Calculated properties

PBEsol gives Sr2CdNBi [P4/mmm] a volume of 24.8 Å3/atom.
GFN1-xTB (tight binding) gives InGaP2 [P3m1] (1 + 1 superlattice) a volume of 24.1 Å3/atom.
EAM (force field) gives trigonal Ni$_4$CuAu [P$\bar{3}$m1] (2/2 SL) a volume of 12.3 Å3/atom.
PBEsol gives tetragonal FePdNi$_2$ [P4/mmm] a volume of 11.8 Å3/atom.
r2SCAN predicts that tetragonal Y$_6$Ga$_2$CN [P4/mmm] (2/2 SL) has a volume of 22.1 Å3/atom.
HSE06 gives orthorhombic YLuGe$_2$ [Pbcm] (2/2 SL) a volume of 22.0 Å3/atom.
HSE06+D3 gives monoclinic Al$_2$SeSCl$_2$ [Pm] a volume of 25.3 Å3/atom.
vdW-DF3-opt1 gives trigonal TaTi [P$\bar{3}$m1] (2/2 SL) a volume of 17.5 Å3/atom.
r2SCAN predicts that cubic CsKV$_2$N$_4$ [F$\bar{4}$3m] has a volume of 17.7 Å3/atom.
EAM (force field) gives monoclinic Cu$_3$Ag$_3$Al$_2$ [P2$_1$/m] (2/2 SL) a volume of 15.3 Å3/atom.
PBEsol gives hexagonal CaHgGe [P6$_3$/mmc] a volume of 23.7 Å3/atom.
HSE06 gives orthorhombic Hf$_2$Ni$_8$AgHg [Pmn2$_1$] (2/2 SL) a volume of 13.0 Å3/atom.
PET-OMat-S (machine-learned potential) predicts that trigonal diniobium carbide (Nb$_2$C) [P$\bar{3}$m1] has a volume of 14.3 Å3/atom.
HSE06 gives orthorhombic Pd$_3$CuAgSb [Pmma] (2/2 SL) a volume of 15.9 Å3/atom.
LDA gives 4H-SiC [P63mc] a volume of 10.2 Å3/atom. As measured, SiC (R3m) has a volume of 10.33 Å³/atom (diffraction).
PET-OMat-S (machine-learned potential) predicts that Ti4MoCo3 [P4/mmm] has a volume of 13.9 Å3/atom.
r2SCAN+D3(BJ) gives triclinic InHS [P$\bar{1}$] a volume of 22.2 Å3/atom.
PET-OMat-S (machine-learned potential) predicts that tetragonal Ta$_2$Co [I4/mcm] has a volume of 15.5 Å3/atom. Experiment gives it a volume of 15.49 Å³/atom (diffraction).
r2SCAN predicts that tetragonal SrZnIn$_2$Sn [I4mm] has a volume of 26.6 Å3/atom.
PBEsol predicts that tetragonal Co$_2$ZnSi [P4/mmm] has a volume of 10.8 Å3/atom.
WC gives orthorhombic AlGaTe$_3$ [Imm2] (1/1 SL) a volume of 34.6 Å3/atom.
HISS predicts that orthorhombic ordered Ta$_{0.5}$Nb$_{0.5}$N [Pbcm] (2/2 SL) has a volume of 10.4 Å3/atom.
PBEsol predicts that hexagonal ordered Mg$_{0.5}$Cd$_{0.5}$Te [P$\bar{6}$m2] (2/2 SL) has a volume of 26.6 Å3/atom.
PBEsol predicts that chalcopyrite magnesium silicon arsenide [I$\bar{4}$2d] has a volume of 23.4 Å3/atom.
rev-vdW-DF2 predicts that monoclinic silver(II) oxide (AgO) [C2/m] has a volume of 13.3 Å3/atom. In experiments on AgO (C2/c), the volume is 13.33 Å³/atom (diffraction).
SevenNet-0 (machine-learned potential) gives orthorhombic Co$_2$CuAl$_3$ [Cmmm] a volume of 12.2 Å3/atom.
rev-vdW-DF2 gives monoclinic AgAuO$_2$ [P2/m] (1/1 SL) a volume of 14.7 Å3/atom.
MACE-MPA-0 (machine-learned potential) predicts that monoclinic LuScMn$_2$Ru$_2$Si$_2$Ge$_2$ [P2] (2/2 SL) has a volume of 16.2 Å3/atom.
r2SCAN+D3(BJ)+SOC predicts that hexagonal YSiGe [P6/mmm] (3/3 SL) has a volume of 20.0 Å3/atom.
vdW-DF3-opt2 predicts that L12 VRh$_3$ has a volume of 13.5 Å3/atom. Measurements on it find a volume of 13.55 Å³/atom (diffraction).
MACE-MPA-0+D3(BJ) (machine-learned potential) predicts that trigonal Hg$_3$ZnSeSTe$_2$ [P3m1] (2/2 SL) has a volume of 29.8 Å3/atom.
r2SCAN gives Zr2TeSe [Pmc21] a volume of 22.9 Å3/atom.